Ta3Ti2W3 (space group Immm), uniaxial [001] strain of +1.6%
functional: PET-MAD-S 1.6 (machine-learned potential)
volume per atom: 17 Å³/atom

Ge2NbSi2Ti (space group C2), uniaxial [010] strain of -0.8%
functional: PET-OMAD-S (machine-learned potential)
volume per atom: 15 Å³/atom

BAl6P2As5 (space group Imm2), +0.5% biaxial strain in the (001) plane
functional: GFN1-xTB (tight binding)
volume per atom: 20 Å³/atom

Ni3Si2Zr (space group C2/m)
functional: PET-OMat-S (machine-learned potential)
volume per atom: 13 Å³/atom

AuBa2N (space group Cmcm), (001) plane strained biaxially by -1%
functional: MACE-MPA-0 (machine-learned potential)
volume per atom: 28 Å³/atom

WC (space group P4/nmm)
functional: r²SCAN-L
volume per atom: 11 Å³/atom
expt.: WC (P-6m2): volume 10.38 Å³/atom (300 K, diffraction)

Al2GaPd3Zr3 (space group Amm2)
functional: r2SCAN
volume per atom: 18 Å³/atom

Mn3Te8V (space group R-3m)
functional: rev-vdW-DF2
volume per atom: 26 Å³/atom

CsK2Pt2RbTe4 (space group C2), (010) plane strained biaxially by -0.5%
functional: PBEsol
volume per atom: 34 Å³/atom

BaMoSe4 (space group I41/a)
functional: HSE06
volume per atom: 32 Å³/atom

Ga3In5Se4Te4 (space group P3m1), (0001) plane strained biaxially by -0.5%
functional: rev-vdW-DF2
volume per atom: 31 Å³/atom

As6Ga7Sb (space group R3m), (0001) plane strained biaxially by +1%
functional: r2SCAN
volume per atom: 24 Å³/atom

AgAu15Sn4 (space group P4/mmm)
functional: SG4
volume per atom: 18 Å³/atom

CuIrSc2 (space group Fm-3m)
functional: PET-OMAD-S (machine-learned potential)
volume per atom: 16 Å³/atom

CoNiSi4 (space group R-3m)
functional: MACE-MPA-0 (machine-learned potential)
volume per atom: 13 Å³/atom

Co5MoNiTa (space group P4/mmm)
functional: PBEsol
volume per atom: 11 Å³/atom